r²SCAN run on In2AlGaSb3As (#1), substitutional Sn on the In site (next to 1 As and 3 Sb), on 1 of 8 sublattice sites (remark: doubtful) finished: ΔE_sub = 1.02 eV
CHGNet 0.3.0 (machine-learned potential) run on 2H graphite (C), neutral vacancy (site 1 of 2), 48-atom simulation cell, with respect to the elemental phases (remark: doubtful: it includes the strain energy of another functional's geometry) finished: E_form = 6.34 eV
PET-OMat-S (machine-learned potential) run on PdTe2 (Pa-3), (001) surface, 16.7 Å film finished: surface formation energy = 0.21 J/m^2
PBEsol run on SiO2 (#46), neutral missing Si atom, supercell size: 36 atoms finished: M_tot per cell = 4 μB, maximum spin magnetic moment on a single atom = 0.721 μB
r²SCAN run on Rh2Bi (Fm-3m), Ge substituting for Bi, 1 in 8 finished: unit-cell edge length a = 6.112 Å, avg. dopant–NN distance (8 neighbors) = 2.505 Å, relative change in volume per atom = -2.577 %
rev-vdW-DF2 run on ordered Sn0.5Ge0.25Si0.25 (#156) finished: mean density of states in a window of roughly ±0.4 eV centred on EF = 0.148 states/eV per atom
PBEsol run on alpha-Fe (110) surface, film 16.0 angstroms in thickness finished: mean density of states in a window of roughly ±0.2 eV centred on EF = 1.059 states/eV per atom, electron spin polarization in an energy window around EF = 19.89 %, maximum spin magnetic moment on a single atom = 2.588 μB
LDA run on ScCoSn (#69) finished: mean density of states in a window of roughly ±0.4 eV centred on EF = 1.026 states/eV per atom, maximum spin magnetic moment on a single atom = 0.000 μB
SevenNet-0 (machine-learned potential) run on MgTiCo6C2 (#123), neutral Ti-on-Co antisite (site 1 of 3), 40-atom simulation cell, with respect to the elemental phases finished: E_form = -0.36 eV
WC run on rock-salt HfN finished: bulk modulus B = 286 GPa [measured: bulk modulus 260 GPa]
MACE-MPA-0 (machine-learned potential) run on CsO3Cl (Pmn21) (remark: doubtful: it relaxed to a cell whose proportions differ from the given one's by over 8%) finished: atomic volume = 22.8 A^3/atom [measured: CsO3Cl (R3m): volume 19.67 Å³/atom (298 K, diffraction)]
PBEsol run on ordered Al0.25In0.75N (#215), neutral missing N atom, supercell size: 32 atoms finished: average outward relaxation of the first-neighbor shell around the defect = 0.001 Å, displacement d_max of the most displaced host atom = 0.320 Å
PBEsol run on LaYNb2O8 (#5) finished: atomic volume = 12.8 A^3/atom
PBEsol+D3 run on w-InN (10-10) surface, film 9.3 angstroms in thickness finished: surface formation energy = 1.55 J/m^2
PBE+D3 run on ordered Cd0.5Zn0.5O (#156), neutral missing O atom (next to 1 Cd and 3 Zn), 36-atom simulation cell, with respect to the elemental phases (remark: doubtful: it includes the strain energy of another functional's geometry) finished: E_form = 3.53 eV
PBE run on Al2NP (#156), substitutional Hg on the Al site (3-fold site), on 1 of 18 sublattice sites finished: calculated energy of the lowest unoccupied state relative to the highest occupied state = 0.000 eV